First-principles data

GW (G₀W₀@PBE) run on α-quartz BeF2 (P3121), +1.5% biaxial strain in the (0001) plane finished: calculated minimum direct band gap = 13.10 eV
vdW-DF-C09 run on Pb₂ZrSnO₆ (Fm3̄m) finished: calculated minimum direct band gap = 2.466 eV
HSE06@PBE run on Cd₆S₃Se₂Te (Cm), uniaxial ε_[001] = -1.5%, ε_⊥ = 0 finished: calculated minimum direct band gap = 1.359 eV
r2SCAN run on silica (SiO₂) (C2) finished: calculated minimum direct band gap = 6.455 eV [measured: SiO2 (P42/mnm): optical gap = 8.75 eV (single crystal, 290 K, optical absorption threshold)]
PBE run on rhombohedral lanthanum aluminate (R3̄c), uniaxial ε_[11̄00] = +2.4%, ε_⊥ = 0 finished: calculated minimum direct band gap = 3.821 eV [measured: unstrained LaAlO3 (R-3c): band gap = 5.6 eV (single crystal, optical measurement)]
PBE run on GaS, sheet finished: calculated minimum direct band gap = 2.446 eV
r2SCAN0 run on BiSbSeTe2 (Cm), +2% biaxial strain in the (001) plane finished: calculated minimum direct band gap = 1.201 eV
PBEsol run on AlB₄N₅ (R3m), -1% equibiaxial strain in (101̄0) finished: calculated minimum direct band gap = 3.705 eV
HSE06 run on GaAlO₃, two-dimensional (2D) nanosheet finished: calculated minimum direct band gap = 3.805 eV
PBEsol run on InAlN2 (Cm), +1.6% biaxial strain in the (001) plane finished: calculated minimum direct band gap = 1.094 eV [measured: Al0.5In0.5N (alloy, wurtzite, P63mc): optical gap = 2.56 eV (film, sputtered on sapphire, degenerate n-type 10^20-10^21 cm-3, Burstein-Moss shifted)]
GW (G₀W₀@PBEsol) run on Al₂PAs (R3m), +2% equibiaxial strain in (0001) finished: calculated minimum direct band gap = 2.639 eV
HSE06@PBE run on perovskite potassium tantalate, under uniaxial strain of -1.5% in the [111] direction finished: calculated minimum direct band gap = 4.393 eV [measured: unstrained KTaO3 (Pm-3m): smallest direct gap = 4.35 eV (single crystal, spectroscopic ellipsometry)]
HSE06@PBE run on tungsten ditelluride (WTe₂), two-dimensional (2D) nanosheet, uniaxial strain of -1.5% parallel to the shortest primitive vector (remark: doubtful: the step to a band edge, which was taken from another method's bands, may not hold here) finished: calculated minimum direct band gap = 1.857 eV
HSE06 run on Cs₂LiVS₄ (Fddd) finished: calculated minimum direct band gap = 2.649 eV
PBEsol run on ScPb₂TaO₆ (Amm2), +3.6% equibiaxial strain in (010) finished: calculated minimum direct band gap = 2.961 eV
HSE06@PBE run on 2H-SiC (P63mc) finished: calculated minimum direct band gap = 5.044 eV [measured: SiC (cubic, F-43m): smallest direct gap = 6.0 eV (300 K)]
HSE06@PBE run on rhombohedral BiAlO₃, -3% (0001) biaxial strain, out-of-plane dimension fixed finished: calculated minimum direct band gap = 3.934 eV
PBEsol run on Ruddlesden-Popper strontium orthotitanate (I4/mmm) finished: calculated minimum direct band gap = 2.145 eV
GW (G₀W₀@LDA) run on zinc-blende SiSn finished: calculated minimum direct band gap = 1.143 eV
PBEsol run on Rb₂Au₂I₅Cl (Cm) finished: calculated minimum direct band gap = 0.480 eV
HSE06@PBE run on PbCdS2 (P3m1) finished: calculated minimum direct band gap = 2.506 eV
vdW-DF-cx run on Be₃CdO₄ (Pm), +3% equibiaxial strain in (001) finished: calculated minimum direct band gap = 1.848 eV
r2SCAN run on cinnabar-type mercury telluride, +1% equibiaxial strain in (0001) finished: calculated minimum direct band gap = 1.187 eV [measured: unstrained HgTe (zincblende, F-43m): band gap = 0.0 eV (298 K, zero-gap, direct)]
HSE06@PBE run on Ga₃AlN₄ (P4̄3m), +0.8% equibiaxial strain in (001) finished: calculated minimum direct band gap = 3.536 eV [measured: Ga3AlN4 (alloy, P63mc): band gap = 3.95 eV (film, 106 nm, 300 K, spectroscopic ellipsometry)]
HSE06@PBE run on InAlO₃ (R3c), under uniaxial strain of -1% in the [11̄00] direction finished: calculated minimum direct band gap = 4.103 eV
HSE06 run on scandium tantalate (ScTaO₄) (P2₁/c) finished: calculated minimum direct band gap = 4.131 eV
PBE0 run on Ca₂ZrTiO₆ (P4/mmm) finished: calculated minimum direct band gap = 4.859 eV
HSE06@PBE run on stannous fluoride (SnF₂) (P4₁2₁2), P41212 before optimization finished: calculated minimum direct band gap = 4.891 eV
HSE06@PBE run on magnesium oxide (MgO), -1.6% equibiaxial strain in (111) finished: calculated minimum direct band gap = 6.463 eV [measured: unstrained MgO (Fm-3m): band gap = 7.8 eV]
HSE06@PBE run on Sr₄Te₃Se (Pm3̄m) finished: calculated minimum direct band gap = 2.530 eV
PBE run on hexagonal cadmium sulfide, +1.6% equibiaxial strain in (0001) finished: calculated minimum direct band gap = 1.055 eV [measured: unstrained CdS (P63mc): band gap = 2.42 eV (bulk)]
PBE+D3(BJ) run on LaLuAl₂O₆ (Pmma) finished: calculated minimum direct band gap = 4.285 eV